We ran r2SCAN+rVV10 on MnV2B4 (Immm) (remark: doubtful) and found that its volume is 8.4 Å³ per atom.

We ran r2SCAN on Zn4Cu4Pd4Ti2ZrHf (No. 121) and found that its density is 9.182 g/cm³, its mean distance to the nearest neighbour is 2.647 Å, its lattice constant a is 6.143 Å, its lattice constant c is 12.53 Å and its mean distance from the Zn site to its first shell of neighbours is 2.791 Å.

We ran PBEsol on KLiWO4 (I-4) and found that its formation energy is -2.19 eV per atom.

We ran PBEsol on Ni2Cu4Au (No. 2) and found that its formation energy is 0.02 eV per atom.

We ran r2SCAN on GaAlAu4 (No. 26) and found that its lattice constant a is 3.271 Å, its lattice constant b is 9.025 Å, its lattice constant c is 6.892 Å, its density is 14.44 g/cm³ and its mean distance to the nearest neighbour is 2.608 Å.

When Cu2SiS3 (No. 44) is calculated with PET-MAD-S 1.6 (machine-learned potential), the energy relative to the Cc order is 8.089 meV/atom.

We ran PBEsol on Mn3Si (Fm-3m) (remark: doubtful) and found that its volume is 10.8 Å³ per atom. Experiment gives it a volume of 11.71 Å³/atom (diffraction).

We ran HSE06 on W2TaHfSi4 (No. 47) (remark: doubtful: it includes the strain energy of another functional's geometry) and found that its formation energy is -0.06 eV per atom.

We ran r2SCAN on TiTa2SiC4 (No. 156) (biaxial ε∥ = +1%, (10-10) plane) and found that its calculated band gap is 0.00 eV.

We ran PBEsol on B2 MoW (biaxial ε∥ = +2%, (001) plane) and found that its lowest optical phonon at the zone centre (negative if imaginary) is 175.1 cm⁻¹.

We ran r2SCAN+SOC on Ta3B2 (P4/mbm) and found that its formation energy is -0.74 eV per atom.

When NaGaBi (C2/m) (+2.4% shear strain between [100] and [010]) is calculated with PET-OMat-S (machine-learned potential) (remark: doubtful: it relaxed to a cell whose proportions differ from the given one's by over 8%), the energy relative to the unstrained cell is 0.338 meV/atom and the shear stress is 0.154 GPa.

We ran GFN1-xTB (tight binding) on TiZr2Se6 (No. 162) (remark: doubtful: it relaxed to a cell whose proportions differ from the given one's by over 8%) and found that its density of states within about 0.2 eV of the Fermi level is 1.331 states/eV per atom, its elastic constant C11 is 79.46 GPa, its elastic constant C12 is 26.30 GPa, its elastic constant C13 is 22.58 GPa, its elastic constant C33 is 66.61 GPa and its elastic constant C44 is -5.65 GPa.

We ran PET-OMAD-S+D3(BJ) (machine-learned potential) on ZrSeS4 (No. 10) and found that its formation energy is -0.77 eV per atom.

We ran HSE06+D3 on ZrSe2O6 (No. 164) (remark: doubtful: it relaxed to a cell whose proportions differ from the given one's by over 8%) and found that its calculated band gap is 5.58 eV.

When Cs3Cl2Br (No. 187) is calculated with PBEsol, the electron effective mass is 0.40 electron masses.

We ran r2SCAN on LiZrCoPb (F-43m) and found that its volume is 16.0 Å³ per atom.

When VTi3Se8 (No. 164) is calculated with rev-vdW-DF2, the formation energy is -1.04 eV per atom.

When PbLi2GeS3Se (No. 36) (Cm-type order, 39% pairs of dissimilar atoms) is calculated with WC (remark: doubtful: it includes the strain energy of another functional's geometry), the energy relative to the Cm order with 50% unlike pairs is -1.386 meV/atom.

We ran PBEsol on Zn2Hg3Se5 (No. 8) (ε = +3% along [100], all other strain components zero) and found that its energy relative to the unstrained cell is 6.363 meV/atom and its uniaxial stress, positive in tension is 2.654 GPa.

We ran r2SCAN+SOC on GaZnCu2Te4 (No. 40) (remark: doubtful: it includes the strain energy of another functional's geometry) and found that its formation energy is -0.32 eV per atom.

We ran LDA on Ga3ZnCo4 (No. 123) and found that its volume is 11.1 Å³ per atom.

We ran AM05 on GaAlCu2SSe3 (No. 1) and found that its electron effective mass is 0.12 electron masses.

When WTa2Si3C6 (No. 156) is calculated with HSE06 (remark: doubtful: it includes the strain energy of another functional's geometry), the formation energy is 0.03 eV per atom.

When C2H4As4 (No. 9) is calculated with HSE06+D3(BJ) (remark: doubtful), the hole mass (harmonic mean over directions) is 1.084 m_e.

We ran PBEsol on NiRuSi (No. 129) and found that its volume is 12.0 Å³ per atom.

We ran optB88-vdW on LaBaN (No. 129) and found that its formation energy is -1.05 eV per atom.

We ran r2SCAN on NiFeCaSi2 (No. 119) (biaxial ε∥ = -1%, (001) plane) and found that its volume is 14.8 Å³ per atom.

When YHCl2 (No. 194) is calculated with GLLB-SC, the electron effective mass is 1.56 electron masses.

We ran rVV10 on C34H44 (No. 2) (under an applied pressure of 3 GPa) and found that its volume is 7.0 Å³ per atom. When C34H44 (P-1) at ambient pressure is measured, the volume is 8.63 Å³/atom (223 K, diffraction).

We ran TPSS on HgPbBaO2I2 (No. 8) (remark: doubtful: it includes the strain energy of another functional's geometry) and found that its formation energy is -1.35 eV per atom.

When CoY (No. 63) (-2% strain applied along the [100] axis) is calculated with PET-OMAD-S (machine-learned potential), the energy relative to the unstrained cell is 1.091 meV/atom and the uniaxial stress, positive in tension is -0.700 GPa.